Simulation summary

rhombohedral MgZnSn2O6 (space group R3, no. 146) / DFT (LDA) / hole mass (harmonic mean over directions) 1.935 m_e
orthorhombic Ga2Al2SbPAs2 (space group Aem2, no. 39) / DFT-PBEsol / electron effective mass 0.14 electron masses
trigonal W4S3Se5 (space group P3m1, no. 156) / PBE+D3(BJ) / hole mass (harmonic mean over directions) 0.939 m_e
tetragonal barium indium niobate (space group P4/mmm, no. 123) / revPBE / calculated smallest direct gap 1.336 eV
orthorhombic ScInN2 (space group Pmmn, no. 59) / LDA (VWN) / calculated smallest direct gap 1.810 eV
cubic double perovskite barium yttrium tantalate / DFT-PBEsol / volume 14.9 Å³ per atom
tetragonal Y2GaN3 (space group I4/mmm, no. 139) / DFT-PBEsol / volume 13.1 Å³ per atom
tetragonal HfNbO4 (space group P-4m2, no. 115) / DFT-PBEsol / volume 10.6 Å³ per atom
rhombohedral Ag2FBr (space group R-3m, no. 166) / DFT-PBE / formation energy -0.65 eV per atom
monoclinic Ge2Si3 (space group C2/m, no. 12), (001) plane strained biaxially by +2%, remaining dimensions unchanged / PET-MAD-S 1.6 (machine-learned potential) / energy relative to the unstrained cell 9.716 meV/atom / mean in-plane stress, positive in tension 3.509 GPa
CuPt-ordered Ga2AsSb (space group R3m), on the lattice of Al2AsSb / DFT (LDA) / calculated band gap 0.00 eV; vs lab value: unstrained GaAs0.5Sb0.5 (alloy, F-43m): band gap = 0.81 eV
rhombohedral PbSnSSe (space group R3m, no. 160) / DFT-PBEsol / volume 26.0 Å³ per atom
cubic BYNO (space group Fm-3m, no. 225), biaxially strained by -1% in the (111) plane / DFT-PBEsol / volume 14.7 Å³ per atom; vs lab value: unstrained Ba2YNbO6 (Fm-3m): volume = 14.99 Å³/atom (diffraction)
orthorhombic GeSc2Se2Te2 (space group Imm2, no. 44) / LAK / calculated smallest direct gap 0.859 eV
rhombohedral Zn2SnSiO6 (space group R3, no. 146) / rigid-ion Morse (force field) (remark: without LO-TO splitting) / highest zone-center phonon 834 cm⁻¹
SmCo4Sb6 (space group I-42m) / DFT-PBE / lattice constant a 6.954 Å / lattice constant c 9.264 Å
trigonal Li3CuCr2F12 (space group P-3, no. 147) / PBE+U / lattice constant a 5.051 Å / lattice constant c 8.942 Å
NaCl-type silver chloride, biaxially strained by +2.4% in the (111) plane / PBE+D3(BJ) / electron effective mass 0.27 electron masses; vs lab value: unstrained AgCl (Fm-3m): electron mass = 0.43 m_e
orthorhombic PtAgCuAl (space group Pmmm, no. 47), -0.8% [010] uniaxial strain / DFT-PBEsol / volume 14.2 Å³ per atom
hexagonal InGaS2 (space group P-6m2, no. 187) / DFT (LDA) / bulk modulus 36 GPa
monoclinic AlScInN3 (space group C2/c, no. 15), ordered C2 structure with 71% unlike-atom pairs / DFT-PBEsol / volume 10.8 Å³ per atom
rhombohedral Y6MoO12 (space group R-3, no. 148) / DFT-r2SCAN (remark: doubtful) / electron effective mass 4.06 electron masses
tetragonal Ta2Cu (space group P4/mmm, no. 123) / DFT-PBEsol (remark: doubtful: it includes the strain energy of another functional's geometry) / formation energy 0.70 eV per atom
monoclinic Sc4InN5 (space group C2/m, no. 12) / DFT-PBEsol / electron effective mass 0.40 electron masses
orthorhombic AgAl3 (space group Cmmm, no. 65), +1.6% [010] uniaxial strain / EAM (force field) / volume 16.7 Å³ per atom
orthorhombic Ge2N2O (space group Imm2, no. 44), +3% [010] uniaxial strain / DFT-PBE / hole mass (harmonic mean over directions) 1.363 m_e / energy relative to the unstrained cell 5.728 meV/atom / uniaxial stress, positive in tension 4.381 GPa
L12 Ni3Fe, -0.5% [001] uniaxial strain / DFT (LDA) / spin polarisation near the Fermi level -62.06 % / largest spin moment on one atom 2.705 μB / energy relative to the unstrained cell 0.187 meV/atom / uniaxial stress, positive in tension -0.991 GPa; vs lab value: unstrained Ni3Fe (Cu3Au type, Pm-3m): ordered moment = 2.97 μB (for Fe, ordered, neutron diffraction)
Fe4P (space group Pm-3m) / DFT-r2SCAN (remark: doubtful) / volume 14.4 Å³ per atom
trigonal TaWNb (space group P3m1, no. 156) / DFT-PBE / density of states within about 0.2 eV of the Fermi level 0.979 states/eV per atom / mean Fermi velocity 4.975 10⁵ m/s
triclinic Al2Ge4O11 (space group P-1, no. 2), -0.5% [010] uniaxial strain / r2SCAN+D3(BJ) / electron effective mass 0.44 electron masses
monoclinic SiGe (space group P21/m, no. 11) / Tersoff (force field) (remark: without LO-TO splitting) / highest zone-center phonon 516 cm⁻¹; vs lab value: Si0.5Ge0.5 (diamond-type random alloy, Fd-3m): highest zone-centre phonon = 490 cm⁻¹ (film, 300 K, Raman scattering)
tetragonal CaCu2VF8 (space group I-4, no. 82) / PBE+U / magnetic moment 0.08 μB per atom